Simulation summary

The (11-20) surface of CuAlSe2 [R3m] (5.9 Å film) was studied in HSEsol, where its calculated bandgap energy equals 0.89 eV. In experiments on bulk CuAlSe2 (I-42d), the band gap is 2.67 eV (295 K).
Within MACE-MPA-0 (machine-learned potential), Pd substituting for Pt in LaPt4Ag [F-43m] (1 in 16) is found to have an energy of substitution of 0.20 eV.